{"formula": "AgCuHgGeS4", "sg": "I-4", "case": "Ni substituting for Cu, 1 in 4", "xc": "r²SCAN", "a-axis lattice constant [angstrom]": 5.629, "cell length c [angstrom]": 10.80, "average distance from the impurity site to the 4 nearest atoms [angstrom]": 2.237, "volume change per atom [%]": -0.140}
{"formula": "GeTe", "sg": "P4/m, No. 83", "case": "substitutional lead impurity at the germanium site (5-fold site), 1 in 16", "xc": "r²SCAN", "a-axis lattice constant [angstrom]": 11.48, "cell length c [angstrom]": 4.036, "average distance from the impurity site to the 5 nearest atoms [angstrom]": 3.067, "volume change per atom [%]": 2.196}
{"formula": "GeSb₂S₄", "sg": "R3m, No. 160", "case": "substitutional chlorine impurity at the sulfur site (site 1 of 4), under -0.8% of biaxial strain in the (0001) plane, 6.25% Cl", "xc": "rev-vdW-DF2", "a-axis lattice constant [angstrom]": 3.833, "cell length c [angstrom]": 39.94, "average distance from the impurity site to the 3 nearest atoms [angstrom]": 2.781, "volume change per atom [%]": 4.755}
{"formula": "fluorite-type Al₂Pt", "sg": "Fm3̄m, No. 225", "case": "substitutional bismuth impurity at the platinum site, 1 in 16", "xc": "r²SCAN", "a-axis lattice constant [angstrom]": 5.948, "average distance from the impurity site to the 8 nearest atoms [angstrom]": 2.868, "volume change per atom [%]": 2.247}
{"formula": "MnCo3PtNi3", "sg": "Pmm2", "xc": "PBEsol", "a-axis lattice constant [angstrom]": 3.522, "cell parameter along the b axis [angstrom]": 3.570, "cell length c [angstrom]": 7.152}
{"formula": "GaZn₂Hf₂", "sg": "P4/mbm, No. 127", "case": "substitutional tin impurity at the gallium site, 1 in 6", "xc": "r²SCAN", "a-axis lattice constant [angstrom]": 6.491, "cell length c [angstrom]": 4.141, "average distance from the impurity site to the 4 nearest atoms [angstrom]": 2.629, "volume change per atom [%]": 1.291}
{"formula": "cubic perovskite SrSiO₃", "case": "substitutional niobium impurity at the silicon site, 25% Nb", "xc": "r²SCAN", "a-axis lattice constant [angstrom]": 3.761, "average distance from the impurity site to the 6 nearest atoms [angstrom]": 2.023, "volume change per atom [%]": 8.680}
{"formula": "Ni₅Pd₇", "sg": "C2/m, No. 12", "xc": "r²SCAN", "a-axis lattice constant [angstrom]": 13.60, "cell parameter along the b axis [angstrom]": 2.715, "cell length c [angstrom]": 10.76, "crystallographic density D_x [g/cm3]": 10.72, "average nearest-neighbor distance [angstrom]": 2.563, "conventional-cell β [°]": 126.0}
{"formula": "Pt2PdNi4", "sg": "R3m", "case": "Al substituting for Ni (next to 9 Ni and 3 Pd), 25% Al", "xc": "r²SCAN", "a-axis lattice constant [angstrom]": 2.718, "cell length c [angstrom]": 43.70, "average distance from the impurity site to the 12 nearest atoms [angstrom]": 2.619, "volume change per atom [%]": 2.442}
{"formula": "IrAu2Zn5", "sg": "C2/m", "xc": "r²SCAN", "a-axis lattice constant [angstrom]": 5.682, "cell parameter along the b axis [angstrom]": 5.682, "cell length c [angstrom]": 7.796}
{"formula": "Ta₂MgO₆", "sg": "P4₂/mnm, No. 136", "case": "substitutional cobalt impurity at the magnesium site, 1 in 4", "xc": "HSE06", "a-axis lattice constant [angstrom]": 4.729, "cell length c [angstrom]": 9.177, "average distance from the impurity site to the 6 nearest atoms [angstrom]": 2.112, "volume change per atom [%]": 0.176}
{"formula": "ordered Mg₀.₅Hg₀.₂₅Zn₀.₂₅S", "sg": "P3m1, No. 156", "case": "substitutional thallium impurity at the mercury site, 1 in 4", "xc": "r²SCAN", "a-axis lattice constant [angstrom]": 3.999, "cell length c [angstrom]": 13.27, "average distance from the impurity site to the 4 nearest atoms [angstrom]": 2.691, "volume change per atom [%]": 1.342}
{"formula": "Zn₂NiO₄", "sg": "Imma, No. 74", "case": "substitutional cadmium impurity at the zinc site (6-fold site), 1 in 8", "xc": "r²SCAN", "a-axis lattice constant [angstrom]": 5.815, "cell parameter along the b axis [angstrom]": 5.815, "cell length c [angstrom]": 8.604, "average distance from the impurity site to the 6 nearest atoms [angstrom]": 2.203, "volume change per atom [%]": 2.812}
{"formula": "W₆Ti", "sg": "R3̄m, No. 166", "xc": "r²SCAN", "a-axis lattice constant [angstrom]": 4.471, "cell length c [angstrom]": 19.19}
{"formula": "NbTiGe", "sg": "I4/mmm, No. 139", "case": "substitutional tungsten impurity at the niobium site, 1 in 10", "xc": "r²SCAN", "a-axis lattice constant [angstrom]": 3.774, "cell length c [angstrom]": 14.23, "average distance from the impurity site to the 12 nearest atoms [angstrom]": 2.834, "volume change per atom [%]": -0.456}
{"formula": "LaLuTa2O8", "sg": "P2", "case": "W substituting for Ta (site 2 of 2), 1 in 4", "xc": "r²SCAN", "a-axis lattice constant [angstrom]": 5.189, "cell parameter along the b axis [angstrom]": 5.604, "cell length c [angstrom]": 5.349, "average distance from the impurity site to the 6 nearest atoms [angstrom]": 2.018, "volume change per atom [%]": -0.486}
{"formula": "chalcopyrite AlAgTe₂", "case": "substitutional gadolinium impurity at the silver site, 1 in 10", "xc": "PBEsol", "a-axis lattice constant [angstrom]": 6.351, "cell length c [angstrom]": 12.13, "average distance from the impurity site to the 4 nearest atoms [angstrom]": 2.992, "volume change per atom [%]": 2.405}
{"formula": "In₄CuAg₃Te₈", "sg": "P4̄, No. 81", "case": "substitutional germanium impurity at the indium site (site 2 of 3), 1 in 8", "xc": "r²SCAN", "a-axis lattice constant [angstrom]": 6.426, "cell length c [angstrom]": 12.78, "average distance from the impurity site to the 4 nearest atoms [angstrom]": 2.769, "volume change per atom [%]": -0.415}
{"formula": "PtFe₂", "sg": "Fd3̄m, No. 227", "case": "substitutional cobalt impurity at the platinum site, 1 in 8", "xc": "r²SCAN", "a-axis lattice constant [angstrom]": 6.756, "average distance from the impurity site to the 16 nearest atoms [angstrom]": 2.809, "volume change per atom [%]": -0.957}
{"formula": "Pb₆YSr", "sg": "Fm3̄m, No. 225", "xc": "r²SCAN", "a-axis lattice constant [angstrom]": 9.855}
{"formula": "GaAs", "sg": "P42/mnm", "xc": "r²SCAN", "a-axis lattice constant [angstrom]": 6.920, "cell length c [angstrom]": 4.011, "crystallographic density D_x [g/cm3]": 5.002, "average nearest-neighbor distance [angstrom]": 2.438, "mean nearest-neighbour (NN) distance of arsenic for a coordination number of 4 [angstrom]": 2.459, "measured": "GaAs (zincblende, F-43m): density 5.32 g/cm³ (300 K)"}
{"formula": "TaHf₂TiSe₈", "sg": "C2/m, No. 12", "case": "substitutional antimony impurity at the selenium site (next to 1 Hf and 2 Ta), 1 in 24", "xc": "r2SCAN+D3(BJ)", "a-axis lattice constant [angstrom]": 13.92, "cell parameter along the b axis [angstrom]": 3.636, "cell length c [angstrom]": 12.63, "average distance from the impurity site to the 3 nearest atoms [angstrom]": 2.811, "volume change per atom [%]": 0.702}
{"formula": "ordered Ru₂ZnSn₀.₅Ge₀.₅", "sg": "P4/mmm, No. 123", "case": "substitutional lead impurity at the tin site, 1 in 4", "xc": "r²SCAN", "a-axis lattice constant [angstrom]": 4.300, "cell length c [angstrom]": 6.154, "average distance from the impurity site to the 14 nearest atoms [angstrom]": 2.868, "volume change per atom [%]": 0.683}
{"formula": "MnPt", "sg": "P4/mmm, No. 123", "xc": "PBEsol", "remark": "not the ground state", "a-axis lattice constant [angstrom]": 2.865, "cell length c [angstrom]": 3.510, "measured": "a = 2.726, c = 3.712 Å (diffraction)"}